Calculated properties

Calculations on Cs2PbSnBr6 (P4/m, no. 83) with PBE0@PBE yield a computed minimum direct band gap of 2.303 eV.
With HSE06@PBE, we obtain for BAl2N3 (P3m1, no. 156) (at 6 GPa) a computed minimum direct band gap of 5.453 eV.
With PBE, we obtain for BaSrTiSnO6 (F-43m, no. 216) a computed minimum direct band gap of 3.268 eV.
With HSE06@PBE, we obtain for CdSnO2 (P21/m) (at 3 GPa) a computed minimum direct band gap of 1.424 eV.
Calculations on YScInN3 (P3m1) with PBEsol yield a computed minimum direct band gap of 1.967 eV.
With GFN1-xTB (tight binding), we obtain for SnGeSi4N8 (Pm, no. 6) (+0.5% equibiaxial strain in (001)) a computed minimum direct band gap of 1.854 eV.
Calculations on ordered Sn0.75Si0.25Se2 (P-3m1, no. 164) with PBE+D3(BJ) yield a computed minimum direct band gap of 0.677 eV.
Calculations on t-Se (ε_[1-100] = -4.5%, uniaxial) with revPBE+D3(BJ) yield a computed minimum direct band gap of 0.361 eV. When unstrained Se (P3221) is measured, the smallest direct gap is 1.95 eV (at an unstated temperature).
Calculations on CsCl-type KBr (at 2 GPa) with rSCAN yield a computed minimum direct band gap of 5.357 eV. In experiments on KBr (Fm-3m) at ambient pressure, the band gap is 7.4 eV.
Calculations on Sb2O3 (P-3m1, no. 164) with AM05 yield a computed minimum direct band gap of 0.739 eV. Experimentally, Sb2O3 (Pccn) has a band gap of 3.32 eV (powder, UV-Vis diffuse reflectance).
With PW91, we obtain for YAlPAs (Pmm2, no. 25) a computed minimum direct band gap of 0.808 eV.
With revPBE+D3(BJ), we obtain for Li4NH (I41/a) (-2% biaxial strain in the (100) plane) a computed minimum direct band gap of 2.522 eV.
With optB88-vdW, we obtain for ordered Ge0.25Si0.75O2 (Immm, no. 71) a computed minimum direct band gap of 3.845 eV.
With HSE06@PBE, we obtain for MgCdGe2P4 (I-4, no. 82) (-1.2% equibiaxial strain in (001)) a computed minimum direct band gap of 2.275 eV.
With r2SCAN, we obtain for CuPt-ordered CuGaS2 a computed minimum direct band gap of 0.629 eV. In experiments on CuGaS2 (I-42d), the band gap is 2.43 eV.
Calculations on ZrGeO4 (P4/nbm) with HSE06 yield a computed minimum direct band gap of 5.436 eV.
With PBE0@PBE, we obtain for Mg2ZnO3 (P-3m1) (-2.4% biaxial strain in the (0001) plane) a computed minimum direct band gap of 5.810 eV.
Calculations on Sc5InN6 (P2/m, no. 10) with HSEsol yield a computed minimum direct band gap of 1.472 eV.
Calculations on SbNiO3 (R3, no. 146) with HSEsol yield a computed minimum direct band gap of 2.847 eV and a maximum local spin moment of 1.699 Bohr magnetons.
Calculations on ordered Ga0.5Al0.5N (P3m1, no. 156) with PW91 yield a computed minimum direct band gap of 2.479 eV.
Calculations on ordered BeSe0.75S0.25 (P-43m, no. 215) (-2% equibiaxial strain in (111)) with HSE06@PBE yield a computed minimum direct band gap of 3.288 eV.
Calculations on chalcopyrite CuGaSe2 (I-42d) (+1% uniaxial strain along [001]) with HSE06 yield a computed minimum direct band gap of 1.358 eV. Measurements on unstrained CuGaSe2 (chalcopyrite, I-42d) find a band gap of 1.67 eV.
With LDA, we obtain for YNbO4 (P-4m2) (at 3 GPa) a computed minimum direct band gap of 2.183 eV. As measured, YNbO4 (monoclinic fergusonite, C2/c) at ambient pressure has a band gap of 4.55 eV (powder, UV-vis diffuse reflectance).
With r2SCAN, we obtain for In2GaAlP4 (R3m, no. 160) a computed minimum direct band gap of 1.343 eV.
With GW (G0W0 from PBE), we obtain for 6H-SiC (+1% equibiaxial strain in (0001)) a computed minimum direct band gap of 4.050 eV. When unstrained SiC (3C, F-43m) is measured, the smallest direct gap is 6.0 eV (298 K).
Calculations on ordered Mg0.75Zn0.25O (P-43m, no. 215) (-0.5% equibiaxial strain in (001)) with PBE+D3(BJ) yield a computed minimum direct band gap of 2.577 eV.
Calculations on LaTaO4 (P2/c, no. 13) with r2SCAN yield a computed minimum direct band gap of 4.659 eV.
Calculations on BaCaTi2O6 (Fm-3m, no. 225) (keeping the BaSrTi2O6 lattice) with LAK yield a computed minimum direct band gap of 2.268 eV.
With HSE06, we obtain for BaCaRe2H18 (P-3m1) (+3.6% uniaxial strain along [0001], other dimensions held) a computed minimum direct band gap of 4.740 eV.
Calculations on In5BN6 (R3, no. 146) with r2SCAN yield a computed minimum direct band gap of 0.470 eV.
Calculations on Ca2AuAs (Fm-3m, no. 225) with HSE06 yield a computed minimum direct band gap of 0.427 eV.
Calculations on wurtzite InP (P63mc, no. 186) (+1% equibiaxial strain in (0001)) with PBE yield a computed minimum direct band gap of 0.716 eV. Experimentally, InP (P63mc) has a band gap of 1.42 eV (nanostructure, 300 K, photoluminescence).